DFT results

Q: What does GGA-PBEsol give for hexagonal Ca2Y3Ge3 (P6_3/mcm)?
A: The bulk modulus B_0 is 61 GPa.

Q: What does r2SCAN+rVV10 give for tetragonal Li2InGaTe4 (I-4)?
A: The bulk modulus B_0 is 30 GPa.

Q: What does r2SCAN+rVV10 give for pyrite PtN2?
A: The bulk modulus B_0 is 332 GPa.
As measured, it has a bulk modulus of 354 GPa (X-ray equation of state).

Task: estimate the r2SCAN+rVV10 result for monoclinic Ba4P2S (Cc).
Answer: bulk modulus B_0 37 GPa

Q: What does r2SCAN+rVV10 give for triclinic Mn3PtO4(OH)8 (P-1)?
A: The bulk modulus B_0 is 111 GPa.

Q: What does r²SCAN give for monoclinic La2Ti3O9 (Cm)?
A: The bulk modulus B_0 is 185 GPa.

Task: estimate the r2SCAN+rVV10 result for tetragonal Ge9Se16F4 (I-4).
Answer: bulk modulus B_0 16 GPa

Q: What does r²SCAN give for monoclinic Y3Hf5N9 (Cm)?
A: The bulk modulus B_0 is 198 GPa.

Q: What does r2SCAN+U give for monoclinic VAs2O5 (C2/c)?
A: The bulk modulus B_0 is 24 GPa.

Q: What does r²SCAN give for MoOsB2 (Pmc21)?
A: The bulk modulus B_0 is 339 GPa.

Task: estimate the r²SCAN result for orthorhombic Mg5Sn2 (Ibam).
Answer: bulk modulus B_0 47 GPa

Task: estimate the r²SCAN result for cubic NaFe7Co16Sn7P (F-43m).
Answer: bulk modulus B_0 174 GPa

Q: What does r²SCAN give for Zr6In4C3H2 (P-3m1)?
A: The bulk modulus B_0 is 116 GPa.

Task: estimate the r²SCAN result for orthorhombic NiGe (Cmcm).
Answer: bulk modulus B_0 149 GPa

Q: What does r2SCAN+U give for Mg3Ni4O8 (R-3m)?
A: The bulk modulus B_0 is 172 GPa.

Q: What does r²SCAN give for tetragonal LiCuMgSiSe2S2 (P-42_1m)?
A: The bulk modulus B_0 is 52 GPa.

Q: What does r2SCAN+U give for cubic MnIn2O4 (Fd-3m)?
A: The bulk modulus B_0 is 149 GPa.

Q: What does r²SCAN give for rhombohedral Zr2CS (R-3m)?
A: The bulk modulus B_0 is 165 GPa.
In experiments on Zr2CS (MAX phase, P63/mmc), the bulk modulus is 186 GPa.

Q: What does r²SCAN give for hexagonal Sc2TaC2Br (P-6m2)?
A: The bulk modulus B_0 is 136 GPa.

Q: What does r2SCAN+rVV10 give for orthorhombic RhCuAl2 (Cmme)?
A: The bulk modulus B_0 is 178 GPa.

Q: What does r²SCAN give for Mg3Pt (P63cm)?
A: The bulk modulus B_0 is 76 GPa.

Task: estimate the GGA-PBEsol result for hexagonal Ag5Cd3Al4 (P-6m2).
Answer: bulk modulus B_0 94 GPa

Task: estimate the r²SCAN result for TlY3F10 (Fm-3m).
Answer: bulk modulus B_0 97 GPa

Task: estimate the r²SCAN result for Heusler Pd2HfAl (Fm-3m).
Answer: bulk modulus B_0 169 GPa